1. anatase TiO2, -2.4% strain applied along the [001] axis: GFN1-xTB (tight binding) (remark: without LO-TO splitting) highest optical phonon frequency at Γ 528 1/cm; vs measured: unstrained TiO2 (anatase, I41/amd): highest zone-centre phonon = 639 cm⁻¹ (powder, Raman)
2. Pb3ZrTi2O9 (space group #164): PBE harmonic average of the effective mass of holes over crystal directions 0.516 m₀, shear modulus (VRH average) 74.08 GPa, Young's modulus (Voigt–Reuss–Hill average) 183.7 GPa, elastic modulus C11 236.6 GPa, elastic modulus C12 77.86 GPa
3. TeSiO4 (space group #65): SevenNet-l3i5 (machine-learned potential) lowest q = 0 optical phonon frequency ν_opt (minus sign if imaginary) 94.54 1/cm
4. Hf3RuN4 (space group #166): PET-OMat-S (machine-learned potential) shear modulus (VRH average) 151.6 GPa, Young's modulus (Voigt–Reuss–Hill average) 382.2 GPa, elastic modulus C11 470.5 GPa, elastic modulus C12 164.5 GPa, elastic modulus C13 175.7 GPa, elastic modulus C33 421.6 GPa
5. Ti2N2O (space group Cmc21): PBE calculated energy gap 2.07 eV
6. Pb3Si (space group R3m): PBE (remark: without LO-TO splitting) highest optical phonon frequency at Γ 250 1/cm
7. SiO2 (space group I-4), -1.5% biaxial strain in the (110) plane: Tersoff (force field) elastic strain energy 2.101 meV/atom, avg. in-plane stress (+ = tension) -1.351 GPa
8. TaSe2 (space group #205): LDA mean density of states in a window of roughly ±0.4 eV centred on EF 0.962 states/eV per atom